| formula | symmetry | method | remark | formation energy [eV per atom] | experiment |
|---|---|---|---|---|---|
| TaCl₃ | C2/m | r²SCAN, corrected for spin-orbit coupling | - | -1.44 | TaCl3 (phase not stated): formation enthalpy -553.5 kJ/mol (298 K) |
| Ruddlesden-Popper Sr₂TiO₄ | I4/mmm | vdW-DF3-opt2 | - | -3.31 | formation enthalpy -2288 kJ/mol (298 K, Kubaschewski's thermochemical tables) |
| cotunnite-type BaI₂ | - | PBE0 | - | -2.05 | formation enthalpy -605 kJ/mol, or -2.09 eV/atom (PbCl2 type) |
| Gd₂O₃ | Ia-3 | revPBE | - | -3.31 | formation enthalpy -1820 kJ/mol |
| RhSn₂ | I4/mcm | rev-vdW-DF2 | - | -0.40 | - |
| Ni₂B | I4/mcm | vdW-DF2 | - | -0.09 | formation enthalpy -63.8 kJ/mol, or -0.22 eV/atom (tetragonal, 298 K) |
| ErPt₂ | Fd-3m | vdW-DF2 | - | -1.09 | formation enthalpy -1.117 eV/atom (powder, direct synthesis calorimetry) |
| dimorphite (As₄S₃) | - | BLYP | it relaxed far from the starting structure | -0.15 | - |
| rocksalt ZrC | Fm-3m | PBE+D3 | - | -0.92 | formation enthalpy -207.1 kJ/mol (298 K) |
| Th₇Rh₃ | P6₃mc | BLYP | - | -0.68 | formation enthalpy -757.3 kJ/mol (hexagonal, 298 K) |
| ZrSeS | P3m1 | B3LYP | it relaxed far from the starting structure | -1.71 | - |
| Bi₂Hg₃S₂Cl₈ | C2/m | vdW-DF3-opt2 | - | -0.86 | - |
| NiB | Cmcm | vdW-DF-cx | - | -0.27 | formation enthalpy -46.4 kJ/mol, or -0.24 eV/atom (orthorhombic, 298 K) |
| HfMo2 | Fd-3m | r²SCAN, corrected for spin-orbit coupling | - | -0.17 | formation enthalpy -19.2 kJ/mol, or -0.06633 eV/atom (powder, high-temperature direct synthesis calorimetry) |
| L12 CoPt₃ | - | HSE06, corrected for spin-orbit coupling | - | -0.31 | - |
| α-P₄S₃ | Pnma | MS2 | - | -0.15 | formation enthalpy -224.2 kJ/mol (298 K) |